Computed values

Mo4Se3Te5 (space group P3m1) | HSE06@PBE | calculated bandgap 0.5 eV
Ni3Pd2Pt3Si4 (space group Pm, No. 6) | DFT (PBEsol) | density of states within about 0.4 eV of the Fermi energy 0.212 states/eV per atom
HfZr2N3 (space group C2/m), C2/m order with 50% unlike pairs | DFT (PBEsol) | cell volume per atom 12 Å³ per atom
NiPtSi4V2 (space group Pm, No. 6) | DFT (PBE) | density of states within about 0.2 eV of the Fermi energy 0.456 states/eV per atom
Na2Ni4Zn2O7 (space group P42nm) | PBE+U | net spin moment 0.0 μ_B/atom
moissanite-6H (CSi), +0.5% uniaxial strain along [11-20] | WC | harmonic average of the effective mass of holes over crystal directions 0.629 m₀ [observed: unstrained CSi (6H, P63mc): hole mass = 1 m_e (single overall value)]
GaAlN2 (space group P3m1) | r2SCAN meta-GGA | electron effective mass 0.25 m₀
ordered Sn0.5Si0.5O2 (space group P2_1/c, No. 14), +2.4% biaxial strain in the (001) plane | revPBE | harmonic average of the effective mass of holes over crystal directions 1.544 m₀
MoReTe4 (space group P-6m2, No. 187), at 3 GPa | DFT (PBE) (remark: doubtful: the k-mesh, or the interpolation on it, may be too coarse) | electronic density of states at the Fermi level N(EF) 0.614 states/eV per atom | spin polarization ratio near the Fermi energy 38.82 %
CaGeMg5O2Sn (space group Amm2, No. 38) | MACE-MPA-0 (machine-learned potential) | cell volume per atom 17 Å³ per atom
GaAlAsSb (space group R3m), +6.75% shear strain between [0001] and [1-100] | DFT (PBEsol) | energy relative to the unstrained structure 10.28 meV atom⁻¹ | σ_shear 1.841 GPa
LaNaO6Ti2 (space group I-42m, No. 121) | HSE06 hybrid DFT | calculated min. direct gap 3.569 eV
N4Zr3 (space group I-43d, No. 220) | DFT (PBEsol) | minimum optical phonon frequency ω_min at the Γ point (imaginary modes negative) 60.23 cm^-1 | average high-frequency dielectric constant 7.371 | direction-averaged n(0) 2.715 | birefringence Δn (ne − no) 0.000 [observed: N4Zr3 (phase not stated): refractive index = 3.2]
BaHf2O6Sr (space group Imm2, No. 44), +3.38% shear strain between [100] and [010] | MS2 | calculated bandgap 4.0 eV
cotunnite-type BaH2, +1.2% uniaxial strain along [100] | DFT (PBEsol) | cell volume per atom 18 Å³ per atom [observed: unstrained BaH2 (Pnma): volume = 18.54 Å³/atom (diffraction)]
ordered Mg0.6Zn0.4O (space group R-3m, No. 166) | MACE-MPA-0+D3(BJ) (machine-learned potential) | compression modulus 169 GPa